Calculated properties

At the PBE+D3 level, aluminium oxide hydroxide [Pmn21] shows a single-crystal elastic constant C33 of 346 GPa, a single-crystal elastic constant C44 of 170 GPa and a single-crystal elastic constant C66 of 125 GPa.
At the vdW-DF3-opt2 level, PtTe [R-3m] shows an E_form of -0.32 eV atom⁻¹.
At the HSE06+D3 level, KEuSiS4 [P21] shows a net spin moment of 0.86 μB/atom.
According to G₀W₀@r²SCAN, chalcopyrite FeAgSe2 (geometry optimized with r2SCAN) has a calculated smallest direct band-gap energy E_g,dir of 1.57 eV.
According to BLYP, cotunnite (plumbous chloride) [Pnma] has an E_form of -1.26 eV atom⁻¹. Experiment gives PbCl2 (Pnma) a formation enthalpy of -1.242 eV per atom (at 298 K).
According to MS2, CuSiO3·H2O [R-3] has an effective isotropic shear modulus μ of 42.8 GPa, an isotropic modulus of elasticity E of 112 GPa, an isotropic Poisson's ratio of 0.308, a single-crystal elastic constant C11 of 156 GPa, a single-crystal elastic constant C12 of 72.3 GPa and a single-crystal elastic constant C13 of 62.2 GPa.
According to RPBE, KTP-type RTA has a unit-cell parameter a of 13.651 Å, a b-axis lattice constant of 6.874 Å and a c-axis lattice parameter of 11.039 Å. In experiments on RbTiO(AsO4) (Pna21), a = 13.218, b = 6.65, c = 10.761 Å (10 K, diffraction, on the paper's own axes).
At the r²SCAN level, B1 baria shows an incompressibility of 76 GPa. In the lab, it shows a bulk modulus of 70.7 GPa (298 K, adiabatic).